Calculated properties

Ba2Sr(PO4)2 (0001) in R-3m, rhombohedral; r2SCAN meta-GGA; depth of the conduction band minimum below the vacuum level in semilocal DFT -2.05 eV; ionisation potential from a semi-local functional 4.08 eV
maricite-type sodium iron phosphate (100); r2SCAN+rVV10 (remark: about 0.9 eV more on a face of like energy); depth of the conduction band minimum below the vacuum level in semilocal DFT 2.62 eV; ionisation potential from a semi-local functional 3.78 eV
ScSF in Pmmn, (001) surface; r2SCAN+rVV10; depth of the conduction band minimum below the vacuum level in semilocal DFT 3.95 eV; ionisation potential from a semi-local functional 5.86 eV
Cu4In3AlSe8 (001) in P1, triclinic; r2SCAN+rVV10; depth of the conduction band minimum below the vacuum level in semilocal DFT 4.84 eV; ionisation potential from a semi-local functional 5.17 eV
Ga2Si2O7 (100) in P2_1/c, monoclinic; r2SCAN+rVV10; depth of the conduction band minimum below the vacuum level in semilocal DFT 4.43 eV; ionisation potential from a semi-local functional 9.05 eV
Mg3CdTe4 in P-4m2, (100) surface; r2SCAN+rVV10; depth of the conduction band minimum below the vacuum level in semilocal DFT 3.50 eV; ionisation potential from a semi-local functional 5.96 eV
bixbyite indium(III) oxide (111); r2SCAN+rVV10; depth of the conduction band minimum below the vacuum level in semilocal DFT 5.29 eV; ionisation potential from a semi-local functional 6.94 eV; vs expt.: electron affinity 4.18 eV ((111) face, 300 K, photoemission); In2O3 (Ia-3): ionisation energy 8.15 eV
ZnBeO2 in I-42d, (110) surface; r2SCAN+rVV10; depth of the conduction band minimum below the vacuum level in semilocal DFT 3.33 eV; ionisation potential from a semi-local functional 6.66 eV
SZO (001) in Cmcm, orthorhombic; r2SCAN+rVV10 (remark: from the mean of two faces 1.5 eV apart; about 1.3 eV more on a face of like energy; the crystal distorts in a learned potential); depth of the conduction band minimum below the vacuum level in semilocal DFT 1.02 eV; ionisation potential from a semi-local functional 5.13 eV
Sn3WO6 (001) in C2/c, monoclinic; r2SCAN+rVV10; depth of the conduction band minimum below the vacuum level in semilocal DFT 3.97 eV; ionisation potential from a semi-local functional 6.06 eV
Sr3ZrO5 (100) in I4/mcm, tetragonal; r2SCAN+rVV10 (remark: a learned potential puts a cut that couldn't be used 0.11 J/m² lower; the crystal distorts in a learned potential); depth of the conduction band minimum below the vacuum level in semilocal DFT -1.30 eV; ionisation potential from a semi-local functional 1.94 eV
Al2GeTe (110) in I-42d, tetragonal; r2SCAN+rVV10; depth of the conduction band minimum below the vacuum level in semilocal DFT 3.78 eV; ionisation potential from a semi-local functional 5.07 eV
ordered In0.75Ga0.25Sb (110) in P-43m, cubic; r2SCAN+rVV10; depth of the conduction band minimum below the vacuum level in semilocal DFT 4.33 eV; ionisation potential from a semi-local functional 4.66 eV
ZnGaPS in Pmm2, (010) surface; r2SCAN+rVV10 (remark: from the mean of two faces 0.7 eV apart); depth of the conduction band minimum below the vacuum level in semilocal DFT 4.28 eV; ionisation potential from a semi-local functional 5.45 eV
Gd2NiO4 (110) in I4/mmm, tetragonal; r2SCAN+U+rVV10 (remark: about 1.0 eV less on a face of like energy; the crystal distorts in a learned potential); depth of the conduction band minimum below the vacuum level in semilocal DFT 3.32 eV; ionisation potential from a semi-local functional 4.99 eV
Dy2Te4SO14 (010) in P-1, triclinic; r2SCAN+rVV10 (remark: 4f levels left out); depth of the conduction band minimum below the vacuum level in semilocal DFT 3.63 eV; ionisation potential from a semi-local functional 7.63 eV